* tetragonal WP (space group I4_1md): r2SCAN shear modulus 142 GPa, Young's modulus 360 GPa
* tetragonal LiBO2 (space group I-42d), temperature: 300, grain: 20, mass of: Li, mass: 1.0: Boltzmann equation in the hybrid HSE06, with Li's mass set to 1 mean lattice thermal conductivity in grains of 20 nm at 300 K by the Boltzmann equation in HSE06, with one element's mass changed 18.02 W/(m K)
* orthorhombic CsNaY3(O2)F9 (space group Ama2): r2SCAN+rVV10 magnetic moment 0.00 μB/atom
* monoclinic Sc2HfS5 (space group C2/m), temperature: 300, mass of: Sc, mass: 175.0: Boltzmann equation in r2SCAN+rVV10, with Sc's mass set to 175 mean lattice thermal conductivity at 300 K by the Boltzmann equation in r2SCAN, with one element's mass changed 5.71 W/(m K), lattice thermal conductivity in its best direction at 300 K by the Boltzmann equation in r2SCAN, with one element's mass changed 8.26 W/(m K), lattice thermal conductivity in its worst direction at 300 K by the Boltzmann equation in r2SCAN, with one element's mass changed 2.66 W/(m K), ratio of the best direction's lattice thermal conductivity to the worst's at 300 K by the Boltzmann equation in r2SCAN, with one element's mass changed 3.11, mean lattice thermal conductivity with one isotope of each element at 300 K by the Boltzmann equation in r2SCAN, with one element's mass changed 5.73 W/(m K), mean width of the phonons, as a share of their frequency, at 300 K by the Boltzmann equation in r2SCAN, with one element's mass changed 2.00 %
* orthorhombic PdPtBe4 (space group F222): r2SCAN volume 10.3 Å³/atom
* hexagonal ZrPd2Be3(30-31) slab (space group P6/mmm): r2SCAN+rVV10 surface energy 2.28 J/m2
* rhombohedral Ga3Rh5O12 (space group R3): r2SCAN bulk modulus 243 GPa
* hexagonal Ba7Cl2F12 (space group P-6): r2SCAN formation energy -4.03 eV/atom
* rhombohedral CsY4BiTe4 (space group R3m): r2SCAN formation energy -1.51 eV/atom
* hexagonal PrZn3P3 (space group P6_3/mmc): HSE06 (remark: 4f levels left out) theoretical band gap 0.46 eV
* CdSiP2 (space group I-42d), no spin: r2SCAN theoretical least direct gap 1.60 eV [lab value: CdSiP2 (I-42d): smallest direct gap = 2.71 eV (300 K, reflectance spectra)]
* LiAlSiTe4 (space group Pm): r2SCAN+rVV10 formation energy -0.43 eV/atom
* hexagonal PtSe2 (space group P6_3/m), temperature: 300: Boltzmann equation in PET-MAD, on a structure that the potential relaxed and DFT didn't share of the lattice thermal conductivity that is tunnelling between modes at 300 K by the Boltzmann equation in a learned potential 0.68 %, share of the heat-carrying phonons' scattering that is by four-phonon collisions at 300 K by the Boltzmann equation in a learned potential 3.6 %, free path beyond which half of the heat is carried at 300 K by the Boltzmann equation in a learned potential 92.9 nm, lattice thermal conductivity along a at 300 K by the Boltzmann equation in a learned potential 7.00 W/(m K), lattice thermal conductivity along b at 300 K by the Boltzmann equation in a learned potential 7.00 W/(m K), lattice thermal conductivity along c at 300 K by the Boltzmann equation in a learned potential 32.14 W/(m K) [lab value: PtSe2 (P-3m1): thermal conductivity = 40.42 W/(m K) (in the basal plane, 59 nm thick flake, from Eg mode, optothermal Raman), thermal conductivity = 4.6 W/(m K) (give or take 0.7, along c, at room temperature, by frequency-domain thermoreflectance, on a bulk crystal)]
* L12 FePd3: r2SCAN density 10.81 g/cm³, energy above competing phases 2 meV/atom, cohesive energy 4.39 eV/atom, states at Fermi level 0.46 per eV per atom
* tetragonal SnF3 (space group P4_2/mcm): r2SCAN+rVV10 magnetic moment 0.00 μB/atom
* monoclinic Ba3AlN3 (space group P2_1/c), temperature: 900, bands: hse06, carriers: holes, doping: 19: AMSET without the carriers' screening of phonons (r2SCAN's bands fitted to HSE06's, with spin-orbit coupling) mobility of holes at 900 K by AMSET 1 cm²/(V s), mobility of holes at 900 K by AMSET along the second-best axis 1 cm²/(V s), share of polar phonons in the pure crystal's scattering of holes at 900 K 97 %, rate at which polar phonons scatter holes in the pure crystal at 900 K 713.3 per ps, mobility with 10¹⁹ holes per cm³ at 900 K by AMSET 1 cm²/(V s), conductivity with 10¹⁹ holes per cm³ at 900 K by AMSET 1 S/cm